r²SCAN gives ZnMn2Se4 (space group Fd-3m) an average volume per atom of 21.6 Å3/atom.

r²SCAN gives the (010) surface of Ca2CdS3 (space group Fdd2) a surface energy γ of 0.51 J/m^2.

r²SCAN gives interstitial Se in Hf4TiN5 (space group R-3m) a relaxation volume of one Se interstitial of 29.6 Å3 and a change in total magnetic moment of the cell on adding one Se atom of 0.00 Bohr magnetons.

r²SCAN gives the (104) surface plane of tetragonal La2Pd4GaGe3 (lanthanum palladium gallium germanide) (space group P4mm) a surface energy γ of 1.06 J/m^2.

r²SCAN+U (on a learned potential's structures, which DFT didn't relax again where its forces were small, with any size correction from that potential's own relaxations) gives monoclinic Mn2VO5 (manganese vanadium oxide) (space group C2/c) (remark: here with no correction for the supercell's size) a migration energy E_m of Cu_i along the easiest route of 0.82 eV.

HSE gives SrLaH5 (space group I41md) a computed smallest direct band-gap energy E_g,dir of 2.02 eV and a computed band gap with SOC of 2.02 eV.

When GeO2 (P3121) is measured, the band gap is 6.6 eV (hexagonal, quartz type). DD-r²SCANH with spin-orbit coupling gives alpha-quartz GeO2 a computed electronic band gap of 7.50 eV.

GGA-PBEsol predicts that cubic intermetallic Nd4MgIr (space group F-43m) has a mass density of 7.73 g/cc, a decomposition energy (negative if stable) of -12 meV/atom and a N(E_F) of 0.75 per eV per atom.

r²SCAN+rVV10 predicts that Y3InO6 (space group Ia-3) has a ΔH_f of -3.39 eV/atom.

r²SCAN predicts that rhombohedral intermetallic Lu2FeAl3 (10-11) (space group R-3m) has a surface energy γ of 1.58 J/m^2.

DD-r²SCANH gives orthorhombic Al1 C1 N1 Si1 (space group Pmn21) a bandgap difference (lowest direct − fundamental, DD-r2SCANH) of 0.78 eV.

r²SCAN predicts that Zr4MoZn3 (space group Cmmm) has a modulus of rigidity of 48 GPa and a Young's modulus (Y) of 127 GPa.

HSE gives As2SeS2 (space group R-3m) a computed smallest direct band-gap energy E_g,dir of 1.35 eV.

r²SCAN predicts that hexagonal intermetallic ZrNiAl (10-11) (space group P-62m) has a r2SCAN-calculated adsorption energy E_ads for CH3 of -0.38 eV.

As measured, MgSiO3 (Pnma) has a volume of 8.13 Å³/atom (diffraction). r²SCAN predicts that orthorhombic MgSiO3 perovskite has an average volume per atom of 8.1 Å3/atom.

HSE predicts that monoclinic CaGd2Te4 (calcium gadolinium telluride) (space group P2/m) has a computed electronic band gap of 1.29 eV.

r²SCAN predicts that cubic Tc2FeSi (technetium iron silicide) (space group Fm-3m) has an average energy of a set of vacancies of 1.83 eV.

r²SCAN gives cubic Ag3 Ge5 P6 (110) (space group I-43m) a surface energy γ of 0.96 J/m^2.

r²SCAN+rVV10 gives cubic Co4SnSb12 (cobalt tin antimonide) (space group Im-3) a magnetic moment of 0.00 μ_B/atom.

Measurements on HfH2 (I4/mmm) find a formation enthalpy of -132 kJ/mol. r²SCAN gives tetragonal HfH2 a ΔH_f of -0.53 eV/atom.

r²SCAN predicts that PrMnO4 (space group I41/amd) has a mass density of 4.94 g/cc and a decomposition energy (negative if stable) of -42 meV/atom.

r²SCAN+rVV10 predicts that triclinic Ga3 Mn1 N20 O56 (210) (space group P1) (remark: perhaps lowered by a distortion) has a surface energy γ of 0.24 J/m^2.

r²SCAN+U predicts that orthorhombic Li4CrO4 (lithium chromium oxide) (space group Cmcm) has a K_0 of 89 GPa.

r²SCAN+rVV10 gives triclinic K2CoCr4O14·2H2O (space group P-1) a K_0 of 33 GPa.

r²SCAN+rVV10 predicts that Sr8As5I (space group I-4) has an electron density-of-states effective mass of 4.28 m_e, a DOS effective mass m_d* for holes of 1.38 m_e, a minimum CB to CB+1 separation ΔE_min around the CBM of 0.01 eV, an electron effective mass in the lightest direction of 1.04 m_e, an electron effective mass in the heaviest direction of 1.57 m_e and an energy separation between the CBM and the opposite-spin conduction band edge of 0.00 eV.

the study of a defect (r²SCAN, against HSE06's band edges) predicts that a copper interstitial defect in monoclinic BaTi5O11 (barium titanium oxide) (space group P21/c) has an E_f(defect) at E_F = (E_V + E_C)/2 for the most favorable chemical potentials of -0.53 eV and a formation energy of interstitial Cu at mid-gap, referenced to elemental Cu of -0.53 eV.

r²SCAN gives SrSc4Si5O17 (space group P21/m) a magnetic moment of 0.00 μ_B/atom.

r²SCAN gives M-type ErTaO4 (010) (remark: 4f levels left out) an ionization potential (IP) of 8.00 eV.

HSEsol predicts that rhombohedral MgHgTe2 (magnesium mercury telluride) (space group R3m) has a computed smallest direct band-gap energy E_g,dir of 0.98 eV, a mass density of 5.95 g/cc and a decomposition energy (negative if stable) of 9 meV/atom.

r²SCAN+rVV10 gives the (011) surface plane of orthorhombic Mo3N2 (molybdenum nitride) (space group Immm) a workfunction of 4.87 eV.

PBE0 gives Sm2As4O9 (space group P-1) an average volume per atom of 15.7 Å3/atom.

r²SCAN gives the (011) surface plane of orthorhombic Mg5Rh14B10 (magnesium rhodium boride) (space group Fmmm) a workfunction of 4.49 eV.